{"compound": "Fe₃NiAs₂", "space_group": "Pmc2₁, No. 26", "method": "PBE", "E_form [eV atom⁻¹]": -0.07}
{"compound": "ZrSnSe₄", "space_group": "P-3m1, No. 164", "system": "+2% biaxial strain in the (0001) plane", "method": "rev-vdW-DF2", "calculated VBM–CBM gap [eV]": 0.25}
{"compound": "α-gallia", "method": "PBEsol", "V/N [Å³/atom]": 9.7, "measured": "Ga2O3 (C2/m): volume 10.44 Å³/atom (273 K, diffraction)"}
{"compound": "Mg₂TiSiO₆", "space_group": "R3, No. 146", "method": "HSE06", "calculated direct band gap [eV]": 5.259}
{"compound": "ordered KCl₀.₅Br₀.₅", "space_group": "Cm, No. 8", "method": "LAK", "calculated VBM–CBM gap [eV]": 5.12}
{"compound": "cobalt monosilicide", "space_group": "P6₃/mmc, No. 194", "system": "started as wurtzite", "method": "PBE", "D(E) averaged from about 0.2 eV below to about 0.2 eV above E_F [states/eV per atom]": 0.874, "energy relative to the P213 phase [meV atom⁻¹]": 689.2}
{"compound": "BaTaO₃", "space_group": "Pm-3m, No. 221", "system": "+2% biaxial strain in the (111) plane", "method": "r²SCAN+rVV10", "V/N [Å³/atom]": 13.9}
{"compound": "AlB₃N₂P₂", "system": "2D form", "method": "PBEsol", "calculated direct band gap [eV]": 2.236}
{"compound": "Pb3CdSSe3", "space_group": "R3m", "system": "-1% biaxial strain in the (0001) plane", "method": "PBEsol", "remark": "doubtful", "average electron effective mass [m0]": 0.20}
{"compound": "BaPbSn₂O₆", "space_group": "P4/mmm, No. 123", "method": "HSE06@PBE", "calculated direct band gap [eV]": 3.633}
{"compound": "Sc2Se3", "space_group": "R-3m", "method": "PBE+D3(BJ)", "lowest zone-centre optic mode frequency (negative when imaginary) [cm⁻¹]": 68.24}
{"compound": "CuAl₅", "space_group": "P-3m1, No. 164", "system": "-1.5% uniaxial strain along [0001]", "method": "r2SCAN", "V/N [Å³/atom]": 15.0}
{"compound": "C16 Zr₂Ni", "space_group": "I4/mcm, No. 140", "method": "LDA", "D(E) averaged from about 0.2 eV below to about 0.2 eV above E_F [states/eV per atom]": 1.068}
{"compound": "Si5C4Ge", "space_group": "I-4m2", "method": "SCAN", "calculated VBM–CBM gap [eV]": 0.00}
{"compound": "NbWCo₄", "space_group": "F-43m, No. 216", "system": "+3% uniaxial strain along [001], other dimensions held", "method": "PBEsol", "remark": "doubtful", "magnetic moment per atom [Bohr magnetons per atom]": 0.20}
{"compound": "alpha-yttrium trialuminide", "system": "-3.6% biaxial strain in the (0001) plane", "method": "PET-OMAD-S (machine-learned potential)", "lowest zone-centre optic mode frequency (negative when imaginary) [cm⁻¹]": 128.6}
{"compound": "GaAlNAs", "space_group": "P3m1, No. 156", "system": "-3% biaxial strain in the (0001) plane, other dimensions held", "method": "PET-MAD-S 1.6 (machine-learned potential)", "strain energy per atom [meV atom⁻¹]": 20.93, "⟨σ_∥⟩ (tension positive) [GPa]": -7.169}
{"compound": "MoNbCo₆", "space_group": "P-6m2, No. 187", "method": "PET-OMat-S (machine-learned potential)", "isotropic shear modulus μ (Hill approximation) [GPa]": 113.9, "Hill Young's modulus E_H [GPa]": 291.9, "c11 [GPa]": 388.2, "c12 [GPa]": 169.3, "c13 [GPa]": 118.9, "c33 [GPa]": 415.4}
{"compound": "ScGe₂NbO₈", "space_group": "I-4, No. 82", "method": "PBE", "remark": "doubtful: it includes the strain energy of another functional's geometry", "E_form [eV atom⁻¹]": -2.27}
{"compound": "ordered CuCd₀.₅Zn₀.₅O₂", "space_group": "P4/mmm, No. 123", "method": "SevenNet-l3i5 (machine-learned potential)", "lowest zone-centre optic mode frequency (negative when imaginary) [cm⁻¹]": 94.97}
{"compound": "RuCo₂NiSi₈", "space_group": "Cm, No. 8", "system": "-1% uniaxial strain along [001]", "method": "PET-OMat-S (machine-learned potential)", "strain energy per atom [meV atom⁻¹]": 0.336, "σ_uniaxial (tensile > 0) [GPa]": -0.924}
{"compound": "CdSiN₂", "space_group": "P3m1, No. 156", "method": "SevenNet-l3i5 (machine-learned potential)", "V/N [Å³/atom]": 12.3}
{"compound": "TiW", "space_group": "Cmmm, No. 65", "method": "vdW-DF-cx", "D(E) averaged from about 0.2 eV below to about 0.2 eV above E_F [states/eV per atom]": 1.417, "Fermi velocity averaged over the Fermi surface [10⁵ m/s]": 3.994}
{"compound": "ordered Sn₀.₂₅Ge₀.₆₂₅Si₀.₁₂₅", "space_group": "I-42m, No. 121", "system": "+2% biaxial strain in the (001) plane", "method": "PBEsol", "strain energy per atom [meV atom⁻¹]": 6.221, "⟨σ_∥⟩ (tension positive) [GPa]": 1.988}
{"compound": "dipotassium trisulfide", "space_group": "Cmc2₁, No. 36", "system": "+1.5% biaxial strain in the (001) plane", "method": "r²SCAN+D3(BJ)-ATM", "calculated direct band gap [eV]": 1.663}
{"compound": "SnPtS₂Te₂", "space_group": "P2/m, No. 10", "system": "+0.75% biaxial strain in the (001) plane", "method": "PBEsol", "strain perpendicular to the (001) plane [%]": -0.516}
{"compound": "WVO₄", "space_group": "P-6m2, No. 187", "method": "PBE+D3(BJ)", "D(E) averaged from about 0.2 eV below to about 0.2 eV above E_F [states/eV per atom]": 0.311, "spin polarization ratio near the Fermi energy [%]": -61.16, "maximum site-projected spin moment [μB]": 0.548}
{"compound": "strontium nitride fluoride", "space_group": "R-3m, No. 166", "method": "SevenNet-0 (machine-learned potential)", "E_form [eV atom⁻¹]": -1.88}
{"compound": "Ba2PbTiO6", "space_group": "Fm-3m", "method": "LAK", "V/N [Å³/atom]": 14.6}
{"compound": "CaTi₂Pb₂", "space_group": "P4/nmm, No. 129", "system": "at 4 GPa", "method": "PBEsol", "V/N [Å³/atom]": 23.7}
{"compound": "ordered W₀.₅Mo₀.₅Ge₀.₅Si₁.₅", "space_group": "Amm2, No. 38", "system": "+3% uniaxial strain along [100]", "method": "PBE", "strain energy per atom [meV atom⁻¹]": 14.59, "σ_uniaxial (tensile > 0) [GPa]": 10.91}
{"compound": "CoMo", "space_group": "Pm-3m, No. 221", "system": "on the lattice of WMo", "method": "revTPSS", "D(E) averaged from about 0.2 eV below to about 0.2 eV above E_F [states/eV per atom]": 1.023, "spin polarization ratio near the Fermi energy [%]": 13.94, "maximum site-projected spin moment [μB]": 1.761}